Computed values

PET-MAD-S 1.6 (machine-learned potential) predicts that AgCsPo in P4/nmm ((001) biaxial strain, ε = +3%) has a lowest optical-branch frequency at the BZ center (negative for an imaginary mode) of 14.49 cm⁻¹.
r²SCAN+D3(BJ) gives sulphur dioxide (SO₂) in P2₁2₁2₁ (at a pressure of 4 GPa) (remark: without LO-TO splitting) a highest-frequency Γ mode without LO–TO splitting of 1324 cm⁻¹. Experimentally, SO2 (Aea2) at ambient pressure has a highest zone-centre phonon of 1322 cm⁻¹ (infrared absorption).
AM05 gives RbAgTiF6 in P312 (remark: doubtful) a me* of 5.69 m_0.
r²SCAN+D3(BJ)-ATM+SOC predicts that RbCdIrBr4Cl2 in C2 has a calculated VBM–CBM gap of 2.09 eV.